DFT results

LAK predicts that the (100) face of lithium metagermanate (space group Cmc2<sub>1</sub>, no. 36) (4.8 Å thin film) (remark: doubtful: it includes the strain energy of another functional's geometry) has an E<sub>surf</sub> of 0.7 J/m².
PBEsol predicts that the (001) face of ordered Ge<sub>0.5</sub>Si<sub>0.5</sub>O<sub>2</sub> (space group P-42<sub>1</sub>m, no. 113) (11.2 Å thin film) has an EA of 5.5 eV.
optB88-vdW gives the (001) face of δ-hafnium nitride (6.8 Å thin film) a work function φ of 2.2 eV. In experiments on HfN (Fm-3m), the work function is 3.7 eV.
PBE0@PBE predicts that the (100) face of ordered Hf<sub>0.5</sub>Zr<sub>0.5</sub>O<sub>2</sub> (space group Pmmn, no. 59) (7.1 Å thin film) has an EA of 1.1 eV.
rev-vdW-DF2 gives the (110) surface of rock-salt SnSe (space group Fm-3m) (8.4 Å film) an E<sub>vac</sub> − E<sub>VBM</sub> of 4.7 eV. In the lab, SnSe (orthorhombic (GeS-type, Pnma)) shows an ionisation energy of 4.92 eV ((100) face, XPS secondary cut-off).
r2SCAN predicts that the (010) face of ScCoSi (space group Pnma, no. 62) (5.9 Å thin film) (remark: doubtful: it includes the strain energy of another functional's geometry) has an E<sub>surf</sub> of 2.2 J/m².
PBE predicts that Ge<sub>6</sub>Si (space group C2/m, no. 12) has a calculated energy gap between occupied and unoccupied states of 0.000 eV.
PBE+rVV10L gives the (001) face of silicon-III (6.7 Å film with H-terminated surfaces) (remark: doubtful: it includes the strain energy of another functional's geometry) a surface energy referenced to the bulk and molecular H<sub>2</sub> of 0.222 J/m².
r2SCAN predicts that a neutral magnesium vacancy defect (Vac<sub>Mg</sub>) (site 1 of 2) in MgZn<sub>2</sub>O<sub>3</sub> (space group R3, no. 146) (24-atom host supercell) has a total spin magnetic moment of the cell of 2 μB and a maximum atom-resolved spin moment of 0.333 μB.
PBE predicts that RuNi (space group P4/mmm, no. 123) has an a of 2.594 angstrom, a unit-cell parameter c of 3.680 angstrom, a mass per unit volume of 10.71 g/cc, a mean nearest-neighbour (NN) spacing of 2.594 angstrom and a minimum interatomic distance of 2.594 angstrom.
MACE-MPA-0 (machine-learned potential) predicts that RhIrO<sub>4</sub> (space group Pmn2<sub>1</sub>, no. 31) has a bulk modulus K of 224 GPa.
LAK predicts that a neutral molybdenum vacancy defect (Vac<sub>Mo</sub>) (site 3 of 4) in ordered MoS<sub>0.25</sub>Se<sub>1.75</sub> (space group P3m1, no. 156) (36-atom cell, chemical potentials of the pure elements) (remark: doubtful: it includes the strain energy of another functional's geometry) has a formation energy E<sub>f</sub> of 5.5 eV.
PBE0@PBE gives the (111) face of cubic diamond (carbon) (4.1 Å film with H-terminated surfaces) a calculated direct band gap of 4.523 eV. When bulk C (diamond, Fd-3m) is measured, the smallest direct gap is 7.3 eV (298 K).
r²SCAN+D3(BJ) gives Hf2SSe2Te (space group Pm) a calculated energy band gap of 0.3 eV.
PET-OMAD-S (machine-learned potential) gives the (11-20) face of TaNbN (space group P3m1, no. 156) (6.2 Å thin film) an E<sub>surf</sub> of 2.8 J/m².
LDA gives a nanosheet of SnMoS<sub>4</sub> (space group Pmmn, no. 59) (1 layer thick) an enthalpy of formation of -0.5 eV atom⁻¹.